Calculated properties

compound, space group, system, theory, remark, result, lab value
KRb3AuICl2, Pm, -, DFT-HSE06, -, average volume per atom 41 Å3/atom, -
RhIr2Mg6, P-3m1, -, SCAN, -, average volume per atom 16 Å3/atom, -
TlSbF6 (thallium hexafluoroantimonate), C2/m, +0.5% (001) biaxial strain, sX-LDA, -, calculated smallest valence-to-conduction band gap at the same k-point 5.023 eV, -
AlPd, Pmmn, -, DFT-HSE06, doubtful: it relaxed to a cell whose proportions differ from the given one's by over 8%, average volume per atom 15 Å3/atom, -
CsGeO6I, P312, -, DFT-HSE06, -, calculated smallest valence-to-conduction band gap at the same k-point 4.849 eV; directionally averaged hole effective mass (harmonic mean) 2.293 mₑ, -
Cs2MoBr5, P4/mmm, -, DFT-PBEsol, not the ground state, average volume per atom 38 Å3/atom, -
Y4CNO2, I4/mmm, using the Sc4CNO2 cell parameters, DFT-r2SCAN, -, N(E) within ~0.2 eV of E_F 0.164 states/eV per atom, -
AlInPSb, P2221, -, TASK, -, calculated band gap 1.3 eV, -
Al3InAs4, R3m, -, DFT-r2SCAN, doubtful, lattice thermal conductivity in the c direction at 300 K 13.85 W/m-K, -
B11 CuTi, -, -, optB88-vdW, -, N(E) within ~0.2 eV of E_F 0.619 states/eV per atom; average electron speed at the Fermi level 3.859 10⁵ m/s, -
Bi2OS2, P4/nmm, +3% (001) biaxial strain, r2SCAN+D3(BJ), -, calculated smallest valence-to-conduction band gap at the same k-point 1.131 eV, "unstrained Bi2OS2 (tetragonal layered, CeOBiS2 type, P4/nmm): band gap = 0.99 eV (powder, diffuse reflectance)"
IrSc4Mg3, P4/mmm, -, BEEF-vdW, doubtful, maximum local spin moment 0.168 μ_B, -